Calculated properties

- TaNb2Mo5 (I4/mmm), -0.5% biaxial strain in the (001) plane: rev-vdW-DF2 V/N 16 Å³/atom
- MnNi7 (No. 225): MEAM (force field) V/N 11 Å³/atom
- Ba2SrSO6 (Fm-3m): PET-OMAD-S (machine-learned potential) V/N 13 Å³/atom
- Heusler Ru2SiV, pressure: 7.5 GPa: SevenNet-0 (machine-learned potential) (remark: not the ground state) V/N 13 Å³/atom
- Pb2MgSnTe4 (R3m): GGA-PBEsol V/N 31 Å³/atom
- Sc3Se2SF3 (R32): r²SCAN V/N 15 Å³/atom
- MnRu2Sn (No. 225): HSE (remark: not the ground state) V/N 15 Å³/atom
- AsGa2InSb2 (No. 156), -4.5% (10-10) biaxial strain: GGA-PBEsol V/N 27 Å³/atom
- InTe (No. 160): r2SCAN+D3(BJ) V/N 36 Å³/atom; vs experiment: InTe (Fm-3m): volume = 29.22 Å³/atom (diffraction)
- Al2C2TaTi3 (No. 156): PET-OMat-S (machine-learned potential) V/N 14 Å³/atom
- hexagonal La2O3: PET-OMAD-S (machine-learned potential) (remark: doubtful: it relaxed to a cell whose proportions differ from the given one's by over 8%) V/N 16 Å³/atom; vs experiment: La2O3 (Ia-3): volume = 18.62 Å³/atom (diffraction)
- AlGa2InS4Se2 (No. 1): DFT-LDA V/N 22 Å³/atom